First-principles data

CaIrO3-type magnesium metasilicate, +1% uniaxial deformation along [010] / HSE06 hybrid DFT / computed energy band gap 6.93 eV [observed: unstrained MgSiO3 (enstatite, Pbca): band gap = 8.8 eV (300 K, normal-incidence specular reflectance)]
hafnium silicate (HfSiO4) in I41/amd, biaxial ε∥ = +3%, (001) plane / optB88-vdW / mean atomic volume 11.4 Å³/atom [observed: unstrained HfSiO4 (I41/amd): volume = 10.73 Å³/atom (diffraction)]
GaAl5N5P in R3 / SG4 / average electron effective mass 0.25 m₀
Hg2Zn2TeS3 in Cm / DFT (PBEsol) / lowest zone-center optical phonon frequency (negative if imaginary) 20.67 1/cm
Ba5PbSr2Ta4O18 in P-6 / HSE06 hybrid DFT / volumetric mass density 7.003 g/cm³ / average distance from each atom to its closest neighbor 2.128 Å / cell length a 6.067 Å / unit-cell parameter c 15.48 Å / average bond length from Ba to its 6 closest atoms 2.773 Å / average bond length from Pb to its 6 closest atoms 2.816 Å
Mg3ZnO4 in R-3m, -0.8% uniaxial strain along [1-100] / r2SCAN meta-GGA / mean atomic volume 9.3 Å³/atom
Sc2In2S in R-3m / vdW-DF2 / density of states within about 0.2 eV of the Fermi energy 0.767 states/eV per atom
rock-salt NaBr in Fm-3m, -1% uniaxial strain along [110] / rSCAN / hole eff. mass (directional harmonic avg.) 1.008 m₀